Computed values

| Crystal | Symmetry | Case | Functional | Result | expt. |
|---|---|---|---|---|---|
| Hf3VO8 | C2/m | - | DFT (PBEsol) | V/N 11.7 Å^3/atom | - |
| HfTiNb4Mn2P4 | Pm | - | RPBE | calculated band gap 0.00 eV | - |
| TaNbC(11-20) | P3m1 | 4.7-Å-thick slab | DFT (PBEsol) | E_vac − E_F 3.58 eV | - |
| HfTiSi2 | - | (100) slab, slab thickness of about 7 Å, indexed in the ordered cell, Ti atoms nearest the surface replaced with Nb | r²SCAN+rVV10 | E_vac − E_F 4.01 eV | - |
| zinc blende gallium phosphide | F-43m | - | PET-OMat-S (machine-learned potential) | v_L (polycrystal) 5.941 km/s; aggregate shear-wave velocity V_S 3.526 km/s; θ_D from the mean sound velocity 422.3 K | longitudinal speed of sound 6.32 km/s (298 K), transverse speed of sound 3.75 km/s, Debye temperature 446 K (300 K) |
| MoSeTe | P63mc | - | PET-OMAD-S+D3(BJ) (machine-learned potential) | V/N 20.6 Å^3/atom | - |
| WMoSe4 | Pmma | - | HSEsol | calculated E_g^dir 1.616 eV | WMoSe4 (alloy, P63/mmc): smallest direct gap 1.56 eV (optical absorption at room temperature) |
| BiSbTe3 | C2/m | nanosheet, number of layers: 2 | PBE+D3(BJ) | average nearest-neighbor distance 3.041 Å; out-of-plane distance between the outermost atoms 17.63 Å; mean spacing of neighbouring layers 10.11 Å | - |
| InScZnO4(11-20) | R3m | 5.1-Å-thick slab | DFT (PBE) | calculated band gap 1.79 eV | - |
| TaNbAsP(010) | Imm2 | 5.1-Å-thick slab | rev-vdW-DF2 | calculated band gap 0.00 eV | - |
| SnGeSeTe(11-20) | R3m | 8.4-Å-thick slab | DFT (PBEsol) | calculated E_g^dir 0.696 eV | - |
| Ti3CN2 | C2/m | (100) surface, 9.0 Å film | DFT (LDA) | E_vac − E_F 3.94 eV | - |
| MnP-type palladium monosilicide(010) | - | 13.8-Å-thick slab | DFT (PBEsol) | density of states within about 0.2 eV of the Fermi energy 0.341 states/eV per atom | - |
| WMo2 | C2/m | - | DFT (r2SCAN) | length of lattice vector a 9.475 Å; length of lattice vector b 4.461 Å; lattice constant c 5.469 Å; cell angle beta (conventional cell) 125.2 ° | - |
| Pt3Ni4Ge3Si | P3m1 | Sb at the Ge position (next to 3 Ni and 3 Pt), doped with 11.1% antimony | DFT (r2SCAN) | length of lattice vector a 3.905 Å; lattice constant c 12.08 Å; mean dopant–neighbour distance over the 6 closest atoms 2.644 Å; change in average atomic volume 1.960 % | - |
| Pt4SiGe | Cmmm | - | PET-OMAD-S (machine-learned potential) | V/N 15.8 Å^3/atom | - |